Calculated properties

Calculations on FeCo₈Se₄S₄ in I4/mmm with r²SCAN yield a calculated band gap of 0.00 eV.

With revPBE, we obtain for Tl₂SrPbI₆ in C2/m a calculated band gap of 2.49 eV.

With HSE06@PBE, we obtain for Bi₃SbTe₆ in Cm a calculated band gap of 0.43 eV.

With HSEsol, we obtain for the (112̄0) facet of ordered Mg₀.₅Zn₀.₅Te in R3m (slab thickness = 6.6 Å) a calculated band gap of 2.54 eV.

Calculations on ordered AlAs₀.₅Sb₀.₅ in Cm with PBE yield a calculated band gap of 1.04 eV.

Experiment gives In0.5Ga0.5As (alloy, F-43m) a band gap of 0.72 eV (polycrystal, 300 K, direct, n = 5e16 to 2.5e18 cm-3, photoconductivity). Calculations on the (100) facet of ordered In₀.₅Ga₀.₅As in Pmn2₁ (slab thickness = 8.3 Å) with PBEsol yield a calculated band gap of 1.02 eV.

Experiment gives bulk AlN (wurtzite, P63mc) a band gap of 6.28 eV (300 K). Calculations on the (101̄0) facet of aluminium nitride (slab thickness = 5.4 Å) with HSE06@PBE yield a calculated band gap of 3.74 eV.

Measurements on bulk NiBi (B8_1, P63/mmc) find a band gap of 0 eV (a metal, no gap). With LDA, we obtain for the (10-10) surface of NiAs-type NiBi in P63/mmc (3.6 Å film) a calculated band gap of 0.00 eV.

With r2SCANh, we obtain for the (112̄0) facet of cadmium hafnate in R3c (slab thickness = 11.0 Å) a calculated band gap of 3.63 eV.

Calculations on IrCoNiSi₆ in Imm2 with PBE yield a calculated band gap of 0.00 eV.

In experiments on HfO2 (phase not stated), the band gap is 5.8 eV. Calculations on hafnium dioxide in P4₂/nmc with HSE03 yield a calculated band gap of 6.07 eV.

With PBEsol, we obtain for ordered MgSi₀.₅Ge₀.₅O₃ in Cm a calculated band gap of 3.39 eV.

With GW (G0W0@PBE), we obtain for Na3LiCl4 in P-43m a calculated band gap of 8.00 eV.

With PBE, we obtain for Hf₂ZrS₄Se₂ in C2/m a calculated band gap of 0.53 eV.

Calculations on TaWS2Se2 in Cm with LDA yield a calculated band gap of 0.00 eV.

Calculations on the (100) facet of CaLaAlO₄ in I4mm (slab thickness = 3.7 Å) with vdW-DF-C09 yield a calculated band gap of 3.61 eV.

Calculations on a 2D sheet of TiSnSe₄ in C2/m (number of layers: 2) with LDA yield a calculated band gap of 0.00 eV.

When InP (F-43m) is measured, the band gap is 1.34 eV (zinc blende, 300 K). Calculations on indium(III) phosphide with HSE06@PBE yield a calculated band gap of 1.07 eV.

Experiment gives GaAl2N3 (alloy, P63mc) a band gap of 4.87 eV (film, optical transmittance and reflectance). With HSE06@PBE, we obtain for the (112̄0) facet of GaAl₂N₃ in P3̄m1 (slab thickness = 8.7 Å) a calculated band gap of 1.71 eV.

Calculations on the (110) facet of ordered Sc₀.₅Al₀.₅N in P4/mmm (slab thickness = 4.3 Å) with PBEsol yield a calculated band gap of 1.04 eV.

Experiment gives GaP (F-43m) a band gap of 2.24 eV (p-type). Calculations on gallium(III) phosphide with GW (G0W0@PBE) yield a calculated band gap of 2.00 eV.

With PBEsol, we obtain for LaRu₃B₂ in P6/mmm a calculated band gap of 0.00 eV.

Calculations on a 2D sheet of HfSn₃Te₈ with HSE06 yield a calculated band gap of 0.00 eV.

With PW91, we obtain for Cu₃Ga in P6₃/mmc a calculated band gap of 0.00 eV.